Sn2CuLa3(001) surface (space group Pnma) was studied in r2SCAN+rVV10, where its surface energy equals 1.0 J m-2.

Within DFT-HSE06, scheelite-type CaMoO4 (space group I41/a) is found to have a computed smallest direct band-gap energy Eg,dir of 4.89 eV and a computed fundamental gap including spin–orbit effects of 4.88 eV. Measurements on it find a band gap of 3.79 eV (tetragonal scheelite, powder, UV-vis diffuse reflectance) and a band gap of 4.5 eV (tetragonal scheelite, single crystal, optical absorption).

ZnIr2B2 (space group I4/mmm) was studied in DFT-r2SCAN, where its total magnetic moment per atom equals 0.0 μ_B/atom.

Within RPBE, Tc2ThSi2(001) surface (space group I4/mmm) (remark: on (001), next to Si and Th) is found to have a RPBE activation energy for H2 dissociation from the gas phase of 0.58 eV, a RPBE energy of the H2 dissociation transition state relative to the gas-phase molecule and clean surface of 0.58 eV and a dissociative chemisorption energy of H2 with fragments on neighbouring sites at the RPBE level of 0.40 eV.

Within HSE06+MBD-FI (on r2SCAN+rVV10's structures), InSbSe (space group P21/m) (scheme: MBD-FI, parts: layers) is found to have an exfoliation energy E_exf from HSE06 with the MBD-FI dispersion correction of 20.4 meV/Å².

Within r2SCAN+rVV10, BiAl2S4 (space group P4/nnc) is found to have a bulk modulus B0 of 29 GPa.

Mg4Ti5OsO16 (space group P1) was studied in DFT-r2SCAN, where its bulk modulus B0 equals 139 GPa.

In2AsSe (space group P-3m1) (nonmagnetic calculation) was studied in r2SCAN+rVV10, where its enthalpy of formation equals -0.5 eV per atom.

Ga6CuAc (space group P4/mmm) was studied in DFT-r2SCAN, where its bulk modulus B0 equals 80 GPa.

Ba2Ga3Ge (space group Fmmm) was studied in r2SCAN+rVV10, where its density equals 5.53 g/cm³, its signed distance to the hull of all other phases (positive above) equals -10 meV atom⁻¹, its cohesion energy equals 3.58 eV per atom and its total DOS at the Fermi energy equals 0.35 per eV per atom.

Within DFT-r2SCAN, ReBe35O36 (space group Cm) is found to have an average volume per atom of 7 A^3/atom.

NiMoB2(210) surface (space group Pnma) was studied in RPBE (remark: on (210), next to B, Mo and Ni, at a higher saddle than the lowest, with the bond at 1.83 Å), where its RPBE energy of the N2 dissociation transition state relative to the gas-phase molecule and clean surface equals 1.04 eV.

Within DFT-r2SCAN, CuRh4Sc3 (space group P4/mmm) is found to have a root mean square Fermi velocity of 5.26 10⁵ m/s, a plasma energy along the a direction of 4.44 eV, a plasma frequency along the b axis of 4.44 eV and a Drude plasma frequency for E ∥ c of 4.79 eV.

Within r2SCAN+rVV10, TcMoTi(021) surface (space group Cmcm) is found to have a surface energy of 3.5 J m-2.

Mg3Te2Se (space group Cc) was studied in DFT-HSE06, where its computed Eg equals 3.2 eV.

Within DFT-HSE06, Cu2CdSiO4 (space group I-4) is found to have a computed smallest direct band-gap energy Eg,dir of 1.51 eV, a computed fundamental gap including spin–orbit effects of 0.94 eV, a density of 5.92 g/cm³ and a signed distance to the hull of all other phases (positive above) of 235 meV atom⁻¹.

Within DFT-r2SCAN, PtCaSi3 (space group I4mm) is found to have an average volume per atom of 18 A^3/atom.

Within DFT-r2SCAN, Al2Zn15Ca2 (space group R-3m) is found to have an enthalpy of formation of -0.2 eV per atom.

Within DFT-r2SCAN, IrCaO4 (space group P21) is found to have a largest atom-resolved magnetic moment of 0.82 Bohr magnetons, a magnetization of 0.00 T, a spin polarization ratio at the Fermi energy (absolute value) of 0.00 % and a magnetic energy difference ΔE = E_other − EFM (lowest-energy other order) of -55 meV per magnetic atom.

Within DFT-r2SCAN, cubic SrRuO3 (space group Pm-3m) is found to have a density of 6.43 g/cm³, a signed distance to the hull of all other phases (positive above) of 26 meV atom⁻¹, a cohesion energy of 5.35 eV per atom and a total DOS at the Fermi energy of 0.23 per eV per atom. In experiments on SrRuO3 (orthorhombic perovskite, Pnma), the density is 6518 kg/m³.

Cd3HgMg8S12 (space group P1) was studied in r2SCANh, where its average volume per atom equals 23 A^3/atom.

Within r2SCAN+D4, ScBi7Ge8Te20 (space group P3m1) is found to have a density of 6.84 g/cm³ and a signed distance to the hull of all other phases (positive above) of 46 meV atom⁻¹.

Within DFT-r2SCAN, Sn15ZnFe48 (space group Fmm2) is found to have a total magnetic moment per atom of 2.0 μ_B/atom.

Al2GaP3 (space group Cc) was studied in DD-r2SCANH with spin-orbit coupling, where its computed Eg equals 2.5 eV.

Within DFT-HSE06, Y3BiCu4W8O32 (space group C2) is found to have an average volume per atom of 13 A^3/atom.

La4Ba3O9 (space group R3) was studied in G₀W₀@r2SCAN, before the exciton, where its computed G0W0 band gap without excitonic effects equals 4.87 eV.

Within r2SCAN+rVV10, the (20-21) surface of Gd3Au2In3 (space group P-62m) is found to have a surface energy of 1.2 J m-2.

A neutral Al vacancy in Ga2AlAsTe3 (space group Cm) was studied in DFT-r2SCAN, where its change in net magnetic moment per vacancy equals 0.00 Bohr magnetons.

Sn2ZnCdCu4S8 (space group P-42m) was studied in DFT-r2SCAN, where its bulk modulus B0 equals 74 GPa.

Within DFT-r2SCAN, Ti3CAs (space group Cmcm) is found to have a density of 5.59 g/cm³, a signed distance to the hull of all other phases (positive above) of -44 meV atom⁻¹, a cohesion energy of 5.94 eV per atom and a total DOS at the Fermi energy of 0.46 per eV per atom.

Within DFT-PBEsol, B20 CrGe is found to have a density of 7.97 g/cm³, a signed distance to the hull of all other phases (positive above) of 65 meV atom⁻¹ and a total DOS at the Fermi energy of 0.97 per eV per atom.

MoZrSi(112) surface (space group Pnma) was studied in DFT-r2SCAN, where its surface energy equals 2.4 J m-2.